Computed values

Q: What does hybrid DFT (HSE06) give for gamma-TiCu (space group P4/nmm) (+1.2% biaxial strain in the (100) plane) (remark: without LO-TO splitting)?
A: The highest Γ-point phonon frequency is 315 cm⁻¹.

Q: What does DFT (r2SCAN) give for Au1 Cs2 F6 Li1 (space group I4/mmm, No. 139) (shear strain of +6.75% between the [110] and [001] directions) (remark: without LO-TO splitting)?
A: The highest Γ-point phonon frequency is 598 cm⁻¹.

Task: estimate the MACE-MPA-0 (machine-learned potential) result for Al1 Rh1 Ti1 (space group P63/mmc, No. 194) (remark: without LO-TO splitting).
Answer: highest Γ-point phonon frequency 323 cm⁻¹

Task: estimate the PET-OMat-S (machine-learned potential) result for C4 Mo1 Si2 W1 (space group P3m1, No. 156) (+1% uniaxial strain parallel to [0001]) (remark: without LO-TO splitting).
Answer: highest Γ-point phonon frequency 782 cm⁻¹

Q: What does MACE-MPA-0 (machine-learned potential) give for Co1 La2 Ni1 Rh2 (space group C2/m, No. 12) (-0.8% uniaxial strain parallel to [010]) (remark: without LO-TO splitting)?
A: The highest Γ-point phonon frequency is 210 cm⁻¹.

When Ag1 C1 N1 S1 (C2/c) at ambient pressure is measured, the highest zone-centre phonon is 2150 cm⁻¹ (powder, Raman).
Q: What does DFT (r2SCAN) give for Ag1 C1 N1 S1 (space group C2/c, No. 15) (16 GPa) (remark: without LO-TO splitting)?
A: The highest Γ-point phonon frequency is 2231 cm⁻¹.

Q: What does DFT (r2SCAN) give for Ca2Rh (space group Fm-3m) (remark: without LO-TO splitting)?
A: The highest Γ-point phonon frequency is 200 cm⁻¹.

Q: What does DFT-PBEsol give for Al2 As6 B1 Ga3 (space group P3m1, No. 156) (remark: doubtful: the smearing may have much effect on the result; without LO-TO splitting)?
A: The highest Γ-point phonon frequency is 620 cm⁻¹.

Task: estimate the DFT (r2SCAN) result for As3 Ge2 P1 Pb2 (space group C2, No. 5) (remark: without LO-TO splitting).
Answer: highest Γ-point phonon frequency 364 cm⁻¹

Task: estimate the PET-OMat-S (machine-learned potential) result for C1 V2 (space group P-3m1, No. 164) (+2% uniaxial strain parallel to [0001]) (remark: without LO-TO splitting).
Answer: highest Γ-point phonon frequency 660 cm⁻¹

Task: estimate the DFT-PBEsol result for VIr (space group Pmma) (remark: without LO-TO splitting).
Answer: highest Γ-point phonon frequency 250 cm⁻¹

Task: estimate the r2SCAN+D3(BJ)-ATM result for Au1 C4 K3 N4 (space group R3c, No. 161) (remark: without LO-TO splitting).
Answer: highest Γ-point phonon frequency 2147 cm⁻¹

Q: What does SevenNet-l3i5 (machine-learned potential) give for Cu1 Li1 Mg1 S4 Sn1 (space group I-4, No. 82) (under biaxial strain of +3% in the (001) plane) (remark: without LO-TO splitting)?
A: The highest Γ-point phonon frequency is 344 cm⁻¹.

Task: estimate the DFT-PBEsol result for Ca1 Cu2 Sn1 (space group R-3m, No. 166) (lattice fixed to that of CaPd2Sn) (remark: without LO-TO splitting).
Answer: highest Γ-point phonon frequency 219 cm⁻¹

Q: What does DFT (r2SCAN) give for Ga4AlP3As2 (space group R3m) (-1.5% biaxial strain in the (10-10) plane) (remark: without LO-TO splitting)?
A: The highest Γ-point phonon frequency is 439 cm⁻¹.

Task: estimate the HSE06+D3 result for Br2 Cl1 I1 (space group C2/m, No. 12) (remark: without LO-TO splitting).
Answer: highest Γ-point phonon frequency 279 cm⁻¹